Calculated properties

Crystal  Space group  experiment  Method  Remark  Result
lithium gallium hydride  I$\bar{4}$  -  r2SCAN+rVV10  -  pressure derivative of the average refractive index (dn/dP) 97.91 10⁻³ per GPa; max. Brillouin FOM (n⁷p²/ρv) 859.9 10⁻⁹ m² s/kg
NaHg$_{2}$InO$_{4}$  C2/m  -  r²SCAN  -  net magnetic moment μ 0.00 μ_B/atom
BaS2O3  Pnma  -  HSE06  -  clamped-ion dielectric permittivity ε(∞) 3.14; minimum optical phonon frequency at q = 0 -5 cm-1; frequency of the highest optical mode at the Γ point (LO–TO splitting included) 1194 cm-1
Lu$_{4}$Pt$_{3}$Si  Pmn2$_{1}$  -  r²SCAN  -  theoretical density 13.11 g/cm^3; energy relative to competing phases 23 meV per atom; crystal binding energy relative to isolated atoms 6.10 eV atom⁻¹; DOS at the Fermi level 0.43 per eV per atom
BaCaPb  P4/nmm  -  r2SCAN with spin-orbit coupling  -  signed inversion gap at the r2SCAN level (positive if normal, negative if inverted) 0.12 eV
RaBiO2Br  I41/amd  -  r2SCAN+rVV10  -  pressure derivative of the average refractive index (dn/dP) 20.66 10⁻³ per GPa; max. stress optical coefficient (SOC) 11 per TPa; maximum acousto-optical figure of merit n⁶p²/(ρv³) for longitudinal sound waves 32.8 10⁻¹⁵ s³/kg; max. Brillouin FOM (n⁷p²/ρv) 362.6 10⁻⁹ m² s/kg
Bi$_{2}$AuGeTe$_{5}$  P2/m  -  r2SCAN+rVV10  -  volume per atom 32.4 Å3/atom
DyRhBi  F$\bar{4}$3m  -  PBEsol  4f levels left out  theoretical energy band gap 0.00 eV
Au2S  Pn-3m  -  an independent-particle absorption spectrum (r2SCAN, shifted to HSE06's gap)  -  absorption onset (α = 1 μm⁻¹) 2.89 eV; independent-particle electronic dielectric constant 6.84; V-number 9.7; spread of the absorption onset energy E$_{onset}$ between polarisations 0.00 eV; theoretical blueshift of the optical absorption onset from the electronic band gap 0.00 eV
white tin (tin)  -  volume 27.05 Å³/atom (diffraction)  r²SCAN  -  volume per atom 27.6 Å3/atom
PaZrTc$_{2}$  Fm$\bar{3}$m  -  PBEsol  -  thermal pressure coefficient at 300 K (PBEsol) 3.40 MPa/K; abs(mean α$_{L}$) (PBEsol, 300 K) 6.4 ppm/°C
rhombohedral YOF  R-3m  formation enthalpy -1235 kJ/mol, or -4.266 eV/atom (powder, 298 K, oxide melt drop solution calorimetry)  HSE06  -  ΔE$_{f}$ -4.05 eV atom⁻¹
CaRuRhP$_{2}$  P4/nmm  -  r²SCAN  -  ΔE$_{f}$ -1.03 eV atom⁻¹
zincite (zinc oxide)  -  -  r2SCAN+rVV10  -  hydrostatic piezoelectric coefficient d$_{h}$ 0.1 pC/N; minimum principal strain per unit electric field along the polar axis -6.4 pC/N; highest piezoelectric charge constant in shear 18.2 pC/N; highest piezoelectric coupling k² for thickness-shear vibration 16.5 %
HoCoPd$_{6}$  Fm$\bar{3}$m  -  a learned potential, on a structure that the potential relaxed and DFT didn't  -  MLIP-relaxed volume (no DFT relaxation) 15.35 Å3/atom; MLFF formation energy E$_{form}$ of the MLFF-optimised structure without DFT re-optimisation -0.442 eV atom⁻¹; MLIP energy above competing phases (MLIP-relaxed structure, no DFT relaxation) 46 meV per atom
Sr$_{3}$BeTiN$_{4}$  Pnna  -  a learned potential, on a structure that the potential relaxed and DFT didn't  -  MLIP-relaxed volume (no DFT relaxation) 15.16 Å3/atom; MLFF formation energy E$_{form}$ of the MLFF-optimised structure without DFT re-optimisation -1.144 eV atom⁻¹; MLIP energy above competing phases (MLIP-relaxed structure, no DFT relaxation) 38 meV per atom
Pd$_{2}$Ga  Pnma  -  r2SCAN+rVV10  -  net magnetic moment μ 0.00 μ_B/atom
Rb$_{4}$Sr$_{2}$Sb$_{2}$O  I4/mmm  -  HSE06  -  theoretical energy band gap 1.33 eV
Lu$_{5}$Si$_{3}$  P6$_{3}$/mcm  density 8.884 g/cm³ (X-ray)  r²SCAN  -  theoretical density 8.95 g/cm^3; energy relative to competing phases -70 meV per atom; crystal binding energy relative to isolated atoms 5.22 eV atom⁻¹; DOS at the Fermi level 0.46 per eV per atom
SrPd2Zn2  I4/mmm  -  a learned potential, on a structure that the potential relaxed and DFT didn't  -  MLIP-relaxed volume (no DFT relaxation) 19.41 Å3/atom; MLFF formation energy E$_{form}$ of the MLFF-optimised structure without DFT re-optimisation -0.546 eV atom⁻¹; MLIP energy above competing phases (MLIP-relaxed structure, no DFT relaxation) 62 meV per atom
beta-indium(III) selenide  R$\bar{3}$m  In2Se3 (phase not stated): density 5.67 g/cm³ (300 K), cohesive energy 3.05 eV per atom (heats of formation)  r2SCAN+rVV10  -  theoretical density 6.09 g/cm^3; energy relative to competing phases 14 meV per atom; crystal binding energy relative to isolated atoms 3.34 eV atom⁻¹
BiSBr  Pnma  -  r2SCAN+rVV10 with independent particles and r2SCAN+rVV10's gap  -  independent-particle electronic dielectric constant 7.95; spread of the absorption onset energy E$_{onset}$ between polarisations 0.28 eV
Os2CuBe7Si2  R3m  -  r²SCAN  -  ΔE$_{f}$ -0.24 eV atom⁻¹
AgAlGe  Ima2  -  r2SCAN, from the optical spectrum  -  free-carrier plasma energy 6.31 eV
CuNbBr$_{3}$Cl$_{3}$  R3  -  r2SCAN+D4  -  theoretical density 3.92 g/cm^3
PaBO$_{4}$  I4$_{1}$/amd  -  r2SCAN with independent particles and HSE06's gap, at 589 nm  -  RI at 589 nm 2.19
LaLuBiO$_{2}$  Imma  -  r2SCAN+rVV10  -  net magnetic moment μ 0.00 μ_B/atom
Na$_{2}$Cu$_{2}$ZrS$_{4}$  C2/m  -  r²SCAN  -  net magnetic moment μ 0.00 μ_B/atom
BiB$_{2}$O$_{4}$F  P3$_{2}$  -  HSE06  -  net magnetic moment μ 0.00 μ_B/atom
Sr6PtAs  R-3  -  r²SCAN  -  ΔE$_{f}$ -0.64 eV atom⁻¹
TaCoSi  P$\bar{6}$2m  -  r2SCAN+rVV10  -  volume per atom 13.1 Å3/atom
SrMgCdP$_{2}$  P3m1  -  HSE06  -  theoretical smallest direct band-gap energy E$_{g}$,dir 1.94 eV